{"compound": "MoLi4O5", "space_group": "No. 2", "experiment": "volume = 8.91 Å³/atom (diffraction)", "method": "HSE06", "volume per atom [Å³ per atom]": 9}
{"compound": "IrRu2Ti3", "space_group": "No. 164", "method": "r2SCAN", "volume per atom [Å³ per atom]": 15}